Computed values

DFT-r2SCAN gives stannite-type Zn2CuInS4 a density of 4.457 g/cm³, a mean distance to the nearest neighbour of 2.335 Å, a lattice constant a of 5.454 Å, a lattice constant c of 10.96 Å and a mean distance from Zn to its 4 nearest neighbours of 2.345 Å.
MACE-MPA-0 (machine-learned potential) gives TiVAs (P4/nmm) (remark: without LO-TO splitting) a highest zone-center phonon frequency of 206 cm⁻¹.
DFT-r2SCAN gives AuCuZn2 (Pmmn) a density of 11.52 g/cm³, a mean distance to the nearest neighbour of 2.666 Å, a lattice constant a of 4.399 Å, a lattice constant b of 5.586 Å, a lattice constant c of 4.590 Å and a mean distance from the Au site to its 12 nearest neighbours of 2.717 Å.
WC predicts that Ba4As2HBr (R-3m) (ε_biax = -1.5% in the (0001) plane) has a theoretical smallest direct gap of 1.171 eV.
HSEsol gives CaYAg2Ge2 (P-3m1) a volume of 21.2 Å³ per atom.
DFT-r2SCAN predicts that Al5P2As3 (R3m) has a theoretical smallest direct gap of 2.729 eV.
DFT-r2SCAN gives ordered Cd0.8Hg0.2S0.8Te0.2 (Imm2) a volume of 27.3 Å³ per atom.
r2SCAN+rVV10 gives Si3Te4 (R-3m) (remark: without LO-TO splitting) a highest zone-center phonon frequency of 323 cm⁻¹.
DFT-HSE06 predicts that La4Zn4Ge2InSn (Imm2) has a formation energy of -0.68 eV per atom.
DFT-HSE06 predicts that PdAuCuSn2 (P3m1) has a formation energy of -0.26 eV per atom.
DFT-PBEsol predicts that ordered Sn0.75Si0.25O2 (R-3) has a mean electron effective mass of 0.18 electron masses.
OFR2 predicts that NbNi3 (P63/mmc) (remark: doubtful: it includes the strain energy of another functional's geometry) has a formation energy of -0.30 eV per atom. When NbNi3 (Pmmn) is measured, the formation enthalpy is -127.2 kJ/mol (powder, calorimetry).